Formula, Symmetry, System, measured, Theory, Remark, Result
monoclinic Al3N8Sc2Y3, Cm, -, -, PET-OMAD-S (machine-learned potential), -, Hill-averaged shear modulus G_H 107.7 GPa; polycrystalline Young's modulus (Hill) 270.3 GPa; Poisson's ratio from the Hill-averaged bulk and shear moduli 0.255; polycrystalline longitudinal sound velocity 8.054 km s⁻¹; polycrystalline shear wave velocity 4.622 km s⁻¹; θ_D^el 680.9 K
rutile HfO2, -, -, HfO2 (P21/c): volume = 11.53 Å³/atom (diffraction), DFT (PBE), -, V/N 12.7 Å³/atom
trigonal Co3Ni2Pd5, P3m1, under uniaxial strain of -1.5% in the [11-20] direction, -, SevenNet-l3i5 (machine-learned potential), -, E_strained − E_unstrained 1.741 meV per atom; uniaxial tensile stress (negative in compression) -2.892 GPa
CsLuCuO3, Imm2, -, -, DFT (PBEsol), -, density of states N(E) averaged over approximately E_F ± 0.2 eV 0.219 states/eV per atom
hexagonal AlInS3, P63/mmc, -, -, RPBE, -, calculated minimum direct energy gap 1.126 eV
trigonal S3SeSnW, P3m1, -, -, rev-vdW-DF2, -, formation energy from the elements -0.38 eV atom⁻¹
trigonal PtSb2, P-3m1, -, "PtSb2 (Pa-3): formation enthalpy = -161 kJ/mol (at 298 K, by direct synthesis calorimetry)", r2SCAN meta-GGA, doubtful: it includes the strain energy of another functional's geometry, formation energy from the elements -0.34 eV atom⁻¹
trigonal ordered Hg0.5Zn0.5Se, P3m1, "+2% equibiaxial strain in (0001), other strain components zero", -, Stillinger-Weber (force field), -, E_strained − E_unstrained 9.082 meV per atom; ⟨σ_∥⟩ (tension positive) 2.768 GPa
trigonal ordered AlAs0.5P0.5, P3m1, ε_biax = +1.5% in the (10-10) plane, -, SevenNet-0 (machine-learned potential), without LO-TO splitting, highest-frequency Γ mode without LO–TO splitting 370 1/cm
rhombohedral GaIn2O6Sc, R3, ε_biax = -2% in the (0001) plane, -, r2SCAN meta-GGA, doubtful, harmonic average of the effective mass of holes over crystal directions 1.344 m₀
Al2AsSb, Pmn21, "-4.5% uniaxial strain along [010], other dimensions held", -, GLLB-SC, doubtful, harmonic average of the effective mass of holes over crystal directions 0.336 m₀
orthorhombic tridymite (O2Si), C2221, -, "O2Si (P42/mnm): optical gap = 8.75 eV (single crystal, 290 K, optical absorption threshold)", HSE06@PBE, -, calculated minimum direct energy gap 7.364 eV